potassium indium selenide (KInSe₂) (#15) by vdW-DF-cx -> volume 31.7 Å³ per atom [observed: volume = 31.17 Å³/atom (diffraction)]
alpha-trilithium nitride by MS2 -> volume 10.6 Å³ per atom [observed: volume = 11.36 Å³/atom (diffraction)]
D023 ZrAl3 (I4/mmm) by OFR2 -> volume 17.1 Å³ per atom [observed: volume = 17.26 Å³/atom (diffraction)]
C14 ScFe₂ (#194) by DFT-PBEsol -> volume 13.3 Å³ per atom [observed: ScFe2 (Fd-3m): volume = 14.53 Å³/atom (diffraction)]
zirconium trisulphide (#11) by revPBE -> volume 27.7 Å³ per atom
MgCu2-type CePt₂ by HSE06+D3 -> volume 18.6 Å³ per atom
γ-silver tungsten oxide (#227) by r²SCAN+D4 -> volume 14.4 Å³ per atom
caesium hexafluorohafnate (#164) by r²SCAN+D4 -> volume 19.3 Å³ per atom [observed: volume = 19.65 Å³/atom (diffraction)]
Ba3Sr2Ti5O15 (C2/m) by LAK -> volume 12.7 Å³ per atom
BaHo2ZnO5 (Pnma) by HSE06+D3 -> volume 13.2 Å³ per atom [observed: volume = 13.85 Å³/atom (diffraction)]
yttrium indate (#185) by HSEsol -> volume 13.6 Å³ per atom [observed: volume = 13.86 Å³/atom (diffraction)]
beta-gallia by r²SCAN+D3 -> volume 10.4 Å³ per atom [observed: volume = 10.44 Å³/atom (273 K, diffraction)]
tetragonal platinum monosulfide by r²SCAN0 -> volume 18.4 Å³ per atom [observed: volume = 18.36 Å³/atom (diffraction)]
thallous oxide (#166) by PET-OMATPES (a learned potential that was trained on r²SCAN), at its own relaxed structure and not DFT's -> volume 23.8 Å³ per atom [observed: volume = 22.51 Å³/atom (diffraction)]
CeSn₃ intermetallic (#221) by PBEsol, at 300 K with vibrations, on the crystal relaxed again in that -> volume 25.4 Å³ per atom [observed: volume = 26.14 Å³/atom (diffraction)]
rocksalt tin monotelluride (#225) by rVV10 -> volume 33.9 Å³ per atom [observed: volume = 31.45 Å³/atom (diffraction)]
type-I clathrate Ba₄Au₃Ge₂₀ by optB86b-vdW -> volume 23.8 Å³ per atom [observed: volume = 23.32 Å³/atom (diffraction)]
DyCuGe (P63mc) by DFT (LDA) -> volume 17.5 Å³ per atom
B20 PtAl by PET-MAD (a learned potential that was trained on r²SCAN), at its own relaxed structure and not DFT's -> volume 14.5 Å³ per atom
rock-salt SmS (Fm-3m), 4f electrons in the valence by revPBE -> volume 25.4 Å³ per atom [observed: volume = 23.15 Å³/atom (diffraction)]
orthorhombic Ni₄B₃ by r²SCAN+rVV10 -> volume 8.2 Å³ per atom [observed: volume = 8.36 Å³/atom (diffraction)]
strontium iron arsenide (#139) by vdW-DF-cx -> volume 17.9 Å³ per atom [observed: volume = 19.04 Å³/atom (diffraction)]
LaPt intermetallic (#63) by HSE06+D3 -> volume 23.8 Å³ per atom
Heusler Ru₂MnGe by DFT-r2SCAN -> volume 13.3 Å³ per atom